wurtzite CuCl (space group P6_3mc, no. 186), -0.8% uniaxial strain along [1-100] by revPBE -> mean atomic volume 21.6 Å³/atom [experiment: unstrained CuCl (P63mc): volume = 21.25 Å³/atom (diffraction)]
ZnPdO2 (space group Pmna, no. 53), -1% biaxial strain in the (010) plane by MACE-MPA-0 (machine-learned potential) -> energy difference ΔE with respect to the unstrained lattice 1.229 meV atom⁻¹, average in-plane normal stress (+ tensile, − compressive) -1.565 GPa
rutile TiO2, +1% uniaxial strain along [100] by GFN1-xTB (tight binding) -> theoretical E_gap 1.48 eV [experiment: unstrained TiO2 (rutile, P42/mnm): band gap = 3.05 eV (298 K)]
AuScSTe (space group R3m, no. 160), on the lattice of AuAlSTe by optB86b-vdW (remark: doubtful) -> electronic DOS in a window of about ±0.2 eV centered on the Fermi energy 0.074 states/eV per atom
InAlP2 (space group F-43m, no. 216) by SevenNet-l3i5 (machine-learned potential) -> mean atomic volume 23.5 Å³/atom
Ni2Cu3Al3 (space group C2/m, no. 12), on the lattice of Ag2Cu3Al3 by r2SCAN -> nearest-neighbor distance averaged over all atoms 2.518 angstrom, average distance from the Ni site to its 14 nearest neighbors 2.830 angstrom
LaRu3Si2 (space group P6/mmm, no. 191), started as P63/m by PBEsol -> electronic DOS in a window of about ±0.4 eV centered on the Fermi energy 0.860 states/eV per atom, E − E(P6/mmm) 0.98 meV atom⁻¹
SnO2 (space group P42/mnm), on the lattice of TiO2 by LDA -> static dielectric constant κ 12.8 [experiment: unstrained SnO2 (cassiterite, P42/mnm): static permittivity = 14 (natural mineral, dielectric-liquid separation method)]
Cs2HgF4 (space group I4/mmm, no. 139), -1.5% biaxial strain in the (001) plane by LDA -> energy difference ΔE with respect to the unstrained lattice 1.879 meV atom⁻¹, average in-plane normal stress (+ tensile, − compressive) -1.001 GPa
Sn3SiO8 (space group Cmmm, no. 65), +1% biaxial strain in the (100) plane by PBE+D3(BJ) -> directionally averaged hole effective mass (harmonic mean) 1.760 m_e, energy difference ΔE with respect to the unstrained lattice 3.450 meV atom⁻¹, average in-plane normal stress (+ tensile, − compressive) 4.646 GPa
ScInN2 (space group P3m1, no. 156) by HSE06 -> theoretical E_gap 2.63 eV
Ta3Nb4VN8 (space group Cm, no. 8), -1.2% biaxial strain in the (001) plane by r2SCAN -> electronic DOS in a window of about ±0.4 eV centered on the Fermi energy 0.089 states/eV per atom, energy difference ΔE with respect to the unstrained lattice 7.066 meV atom⁻¹, average in-plane normal stress (+ tensile, − compressive) -9.352 GPa